Simulation summary

akimotoite (MgSiO3) (R-3) by GGA-PBE -> isotropic shear modulus 117 GPa, isotropic Young's modulus 291 GPa, isotropic Poisson's ratio 0.243, elastic constant C11 416 GPa, elastic constant C12 139 GPa, elastic constant C13 68.7 GPa [measured: shear modulus 132 GPa (akimotoite), Poisson's ratio 0.24 (akimotoite), C11 472 GPa (ilmenite structure, 298 K), C12 153 GPa (single crystal, Brillouin spectroscopy at room conditions), C13 70 GPa (ilmenite structure, 298 K); MgSiO3 (phase not stated): Young's modulus 90 GPa (ceramic)]
karrooite (MgTi2O5) (Cmcm) by PBE0 -> isotropic shear modulus 81.9 GPa, isotropic Young's modulus 214 GPa, isotropic Poisson's ratio 0.305, elastic constant C11 338 GPa, elastic constant C12 160 GPa, elastic constant C13 116 GPa [measured: Young's modulus 250 GPa (298 K)]
K2Ca(CO3)2 (R-3m) by LDA -> lattice constant a 5.287 Å, lattice constant c 17.406 Å [measured: a = 5.38, c = 18.12 Å (bütschliite)]
CoP3 (Im-3) by LDA -> volume 13.7 Å³ per atom [measured: volume 14.33 Å³/atom (diffraction)]
AlB2-type LuB2 by GGA-PBEsol -> lattice constant a 3.210 Å, lattice constant c 3.652 Å [measured: a = 3.246, c = 3.704 Å (hexagonal)]
CaTe2O5 (P21/c) by r2SCAN, corrected for spin-orbit coupling -> calculated band gap 3.88 eV
ErAu (Pm-3m) by vdW-DF-cx -> volume 21.7 Å³ per atom [measured: volume 21.94 Å³/atom (diffraction)]
MgCr2O4 (Cmcm) by HSEsol -> isotropic shear modulus 113 GPa, isotropic Young's modulus 290 GPa, isotropic Poisson's ratio 0.279, elastic constant C11 430 GPa, elastic constant C12 129 GPa, elastic constant C13 81.7 GPa
ThMn12-type TiBe12 by vdW-DF-cx -> elastic constant C33 284 GPa, elastic constant C44 126 GPa, elastic constant C66 114 GPa
LuNiSi3 (Cmmm) by HSEsol -> volume 15.3 Å³ per atom
GaV4S8 (F-43m) by PBE+D3 -> energy of formation -0.98 eV per atom
face-centered cubic Ir by GGA-PBE -> elastic constant C33 586 GPa, elastic constant C44 256 GPa, elastic constant C66 256 GPa [measured: C44 270 GPa (0 K)]
orthorhombic Ba2YCu3O7 by PBE+D3 -> volume 13.2 Å³ per atom [measured: volume 13.33 Å³/atom (diffraction)]
L12 NbRh3 by SCAN -> bulk modulus 282 GPa
Cs2MgGe3Se8 (P212121) by LAK -> energy of formation -0.83 eV per atom
orthorhombic LaRhO3 by HSE06 -> lattice constant a 5.710 Å, lattice constant b 7.865 Å, lattice constant c 5.493 Å [measured: a = 3.94 Å (perovskite type, on the paper's own axes)]